DFT results

crystal & symmetry & case & observed & method & remark & result \\
\hline
zinc-blende SnC & #216 & - & - & r²SCAN & - & mass density 6.746 g/cm3; average nearest-neighbor distance ⟨d$_{NN}$⟩ 2.186 angstrom; cell parameter a 5.049 angstrom; smallest separation between any tin atom and another atom 2.186 angstrom \\
Mn6PtNiN2 & P4/mmm & - & - & PBE & - & E$_{form}$ -0.10 eV per atom \\
Bi3 Sb1 Te6 & - & 2D sheet, +1.5% biaxial strain in its plane & - & PBE+D3(BJ) & - & hole effective mass m$_{h}$* harmonically averaged over directions 0.525 mₑ; strain energy per atom 3.410 meV atom⁻¹; average in-plane stress σ$_{2D}$ (+ tensile, − compressive) 1.100 N/m \\
orthorhombic O6 Pb2 Sn1 Ti1 & #25 & +6.75% shear strain between [100] and [010] & - & HSEsol & - & computed E$_{g}$^dir 2.956 eV \\
tetragonal Bi1 Li1 O2 & #99 & +1.5% biaxial strain in the (100) plane & - & GW (G0W0@PBE) & - & computed E$_{gap}$ 2.12 eV \\
AlN & - & sheet & - & PBE & without LO-TO splitting & maximum zone-center phonon frequency (no LO-TO splitting) 854 cm⁻¹ \\
tetragonal Ag1 Cl2 Na1 & #123 & +2.4% biaxial strain in the (110) plane, other dimensions held & - & PBEsol & without LO-TO splitting & maximum zone-center phonon frequency (no LO-TO splitting) 202 cm⁻¹ \\
trigonal ordered MoS$_{0.5}$Te$_{1.5}$ & #156 & - & - & rev-vdW-DF2 & - & volume per atom 23.2 Å3/atom \\
tetragonal O6 Pb2 Ti1 Zr1 & #99 & +1.2% biaxial strain in the (001) plane & - & r2SCAN+rVV10 & without LO-TO splitting & maximum zone-center phonon frequency (no LO-TO splitting) 806 cm⁻¹ \\
monoclinic C4 Hf2 Mo1 Ti1 & #12 & -0.5% uniaxial strain along [010] & - & PET-OMAD-S (machine-learned potential) & - & volume per atom 11.0 Å3/atom \\
CsK3Cl4 & Pm-3m & +1.6% biaxial strain in the (001) plane & - & PBE & - & strain energy per atom 1.658 meV atom⁻¹; average in-plane stress (tensile positive) 0.519 GPa \\
rhombohedral Fe1 La1 O3 & #160 & - & Fe1 La1 O3 (orthorhombic, Pnma): density = 6.63 g/cm³ & PBE & - & cell parameter a 5.570 angstrom; lattice constant c 6.930 angstrom; mass density 6.495 g/cm3; average nearest-neighbor distance ⟨d$_{NN}$⟩ 2.035 angstrom \\
Hf2TiVS8 & Pm & - & - & PBE & - & volume per atom 22.4 Å3/atom \\
monoclinic Cl8 In1 Ta1 & #3 & - & - & PBE & doubtful: it includes the strain energy of another functional's geometry & E$_{form}$ -1.24 eV per atom \\
PbS & - & sheet, on the lattice of SnS & - & LDA (VWN) & - & computed E$_{gap}$ 1.15 eV \\
hexagonal S2 W1 & #194 & - & S2 W1 (single-layer 2H, P63/mmc): hole mass = 0.45 m_e (monolayer, doped, 85 K, ARPES) & MS2 & - & hole effective mass m$_{h}$* harmonically averaged over directions 0.617 mₑ \\
hexagonal ordered Hf$_{0.5}$Zr$_{0.5}$N & #187 & - & - & PBEsol & - & E$_{form}$ -1.94 eV per atom \\
trigonal Ca1 P2 Zn2 & #164 & -1% biaxial strain in the (0001) plane & - & PBEsol & - & computed E$_{gap}$ 0.73 eV \\
tetragonal H1 V2 & #141 & -1% biaxial strain in the (001) plane & - & PBEsol & - & volume per atom 9.2 Å3/atom \\
hcp Ag & #194 & -1% biaxial strain in the (0001) plane & - & LDA & - & near-Fermi-level density of states (DOS, window half-width ≈ 0.2 eV) 0.286 states/eV per atom; mean Fermi velocity ⟨v$_{F}$⟩ 13.02 10⁵ m/s; average in-plane stress (tensile positive) -2.506 GPa \\
BN & Fm-3m & - & BN (F-43m): volume = 5.91 Å³/atom (diffraction) & LDA & - & volume per atom 5.2 Å3/atom \\
monoclinic Al2 Li1 Na1 O4 & #7 & - & - & WC & - & hole effective mass m$_{h}$* harmonically averaged over directions 2.857 mₑ \\
rhombohedral In1 Te1 & #160 & -1.2% biaxial strain in the (0001) plane & unstrained In1 Te1 (I4/mcm): band gap = 0.22 eV (polycrystal, optical absorption) & r2SCAN+D3(BJ) & - & computed E$_{gap}$ 0.60 eV \\
orthorhombic Ir1 O5 W1 & #38 & - & - & LDA & doubtful: it includes the strain energy of another functional's geometry & E$_{form}$ -1.73 eV per atom \\